Calculated properties

## VCr2GaB4 (Pmmm)
SevenNet-l3i5 (machine-learned potential) results
ΔE$_{f}$: -0.52 eV per atom

## AsCa$_{2}$CdSb (Cmc2$_{1}$)
PBEsol results
conduction-band effective mass: 0.12 m_e

## InCu2SnBi (C2/m)
PBEsol results
ΔE$_{f}$: 0.07 eV per atom

## C$_{2}$H$_{6}$Zn (P2$_{1}$/c), under 3 GPa
rVV10 results
harmonic mean of the directional hole effective masses: 1.763 m_e

## ZrSiC2 (Pmc21)
PET-MAD-S 1.6 (machine-learned potential) results
ΔE$_{f}$: -0.22 eV per atom

## RbSScSe (R3m)
SevenNet-l3i5 (machine-learned potential) results
ΔE$_{f}$: -1.66 eV per atom

## barium bismuth oxide BaBi$_{2}$O$_{6}$ (P$\bar{3}$1m)
r2SCAN results
calculated E$_{g}$: 1.92 eV
observed: optical gap 1.93 eV (diffuse reflectance)

## B19 TiAu (Pmma), -0.75% uniaxial strain along [010]
r2SCAN results
volume per atom: 16.9 Å³/atom
observed: unstrained TiAu (Pm-3m): volume 17.23 Å³/atom (diffraction)

## copper manganese aluminum oxide Cu$_{2}$MnAlO$_{4}$ (P$\bar{3}$m1)
r2SCAN results
crystal density: 5.347 g/cm3
mean nearest-neighbour distance: 1.876 Å
lattice parameter a: 2.930 Å
unit cell dimension c: 11.40 Å
average nearest-neighbor distance at the 6-coordinate Mn site: 1.995 Å

## C$_{8}$NbSi$_{2}$Ti$_{4}$W (Pm)
PBEsol results
density of electronic states g(E) within roughly 0.4 eV on either side of the Fermi level: 0.335 states/eV per atom

## lead hafnium titanium oxide Pb$_{3}$HfTi$_{2}$O$_{9}$ (P4/mmm), under 1.5 GPa
r2SCAN results
volume per atom: 12.7 Å³/atom

## CsHgN$_{3}$O$_{6}$ (R3)
PBEsol+D3(BJ) results
calculated E$_{g}$^dir: 1.968 eV

## RuIrNi4Si6 (Pmm2)
r2SCAN results
density of electronic states g(E) within roughly 0.4 eV on either side of the Fermi level: 0.271 states/eV per atom
arithmetic mean of the Voigt and Reuss shear moduli: 104.0 GPa
isotropic Young's modulus in the Voigt–Reuss–Hill (VRH) scheme: 267.2 GPa
isotropic Poisson ratio (VRH): 0.285
v$_{L}$ (polycrystal): 6.570 km/s
transverse acoustic velocity v$_{T}$ in polycrystalline form: 3.600 km/s

## AgAlSnTe4 (I-4)
optB88-vdW results
calculated E$_{g}$: 0.67 eV

## L21 Co$_{2}$FeGe, -1% isotropic strain within the (001) plane
PBEsol+DMFT results
calculated E$_{g}$: 0.00 eV

## Zr$_{2}$Ta$_{2}$NbNi intermetallic (C2/m)
PBEsol results
calculated E$_{g}$: 0.00 eV